- rhombohedral SrSnTe$_2$ (R-3m): mBEEF hole effective mass (harmonic mean over directions) 0.371 m0
- tetragonal Ti$_2$HfRh$_3$ (P4/mmm), keeping the Ti$_2$NbRh$_3$ lattice: DFT-HSE06 density of states N(E) averaged over approximately E$_F$ ± 0.2 eV 0.676 states/eV per atom
- BaZrN2 (P4/nmm): PET-MAD-S 1.6 (machine-learned potential) (remark: without LO-TO splitting) maximum zone-center phonon frequency (no LO-TO splitting) 688 1/cm
- tetragonal PdGa$_2$ (I4/mcm): DFT-PBEsol ΔH$_f$ -0.44 eV/atom
- Zr2PdZn (P4/mmm): DFT-r2SCAN ΔH$_f$ -0.45 eV/atom
- tetragonal ordered Ta$_{1.5}$Nb$_{0.5}$WZn (I4mm): DFT-PBEsol bulk modulus B$_0$ 208 GPa
- trigonal ordered MgS$_{0.5}$Te$_{0.5}$ (P3m1), uniaxial strain ∥ [0001]: -2%: DFT-r2SCAN (remark: without LO-TO splitting) maximum zone-center phonon frequency (no LO-TO splitting) 375 1/cm
- trigonal arsenic triselenide (As$_2$Se$_3$) (P-3m1): r2SCAN+D3(BJ) cell volume per atom 23.2 Å^3/atom [lab value: As2Se3 (P21/c): volume = 25.93 Å³/atom (diffraction)]
- YZnGa5 (P4/mmm): DFT (LDA) density of states N(E) averaged over approximately E$_F$ ± 0.2 eV 0.289 states/eV per atom
- rhombohedral Pd$_3$Se$_2$ (R32), P = 10 GPa: DFT-PBEsol cell volume per atom 17.0 Å^3/atom
- monoclinic Ba$_2$PbSnSe$_3$S (Pm), uniaxial strain ∥ [001]: +1%: DFT-HSE06 computed electronic band gap 1.80 eV
- tetragonal BaLa$_2$Hg$_3$ (P4/mmm), keeping the CaLa$_2$Hg$_3$ lattice: DFT-PBEsol (remark: without LO-TO splitting) maximum zone-center phonon frequency (no LO-TO splitting) 108 1/cm